When wurtzite gallium monoarsenide [P6$_3$mc] (uniaxially strained by +2.4% along [11-20]) is calculated with GFN1-xTB (tight binding), the average volume per atom is 24.4 Å3/atom. As measured, unstrained GaAs (F-43m) has a volume of 22.59 Å³/atom (diffraction). We ran GW (G0W0 from PBE) on Y3C2Br [P-3m1] and found that its theoretical VBM–CBM gap is 0.34 eV. We ran HSE06 on zincblende cadmium monosulfide [F-43m] (-1% (001) biaxial strain) and found that its theoretical E$_g$^dir is 1.825 eV. In experiments on unstrained CdS (sphalerite, F-43m), the band gap is 2.42 eV (298 K). We ran PET-OMAD-S (machine-learned potential) on a 2D sheet of BiSbTe$_3$ (strained +1.6% along both in-plane axes) and found that its elastic strain energy is 2.917 meV per atom and its mean in-plane stress (σ$_{xx}$ + σ$_{yy}$)/2 (negative in compression) is 0.892 N/m. When NiSi (nickel monosilicide) [P6$_3$/mmc] (NiAs-type before relaxation) is calculated with PBE (remark: doubtful: it includes the strain energy of another functional's geometry), the ΔE relative to P213 is -9.04 meV per atom. We ran PBE on a 2D sheet of ordered W$_{0.5}$Mo$_{0.5}$Te$_2$ and found that its m$_h$* (harmonic average over directions) is 0.518 m_0. When ordered Si$_{0.5}$Ge$_{2.5}$N$_4$ [I-4] (-0.75% (001) biaxial strain) is calculated with PBE, the theoretical E$_g$^dir is 2.246 eV. We ran MACE-MPA-0 (machine-learned potential) on tetragonal LLTO (LiLaTi$_2$O$_6$) and found that its minimum optical phonon frequency ω$_{min}$ at the Γ point (imaginary modes negative) is -231.1 cm^-1.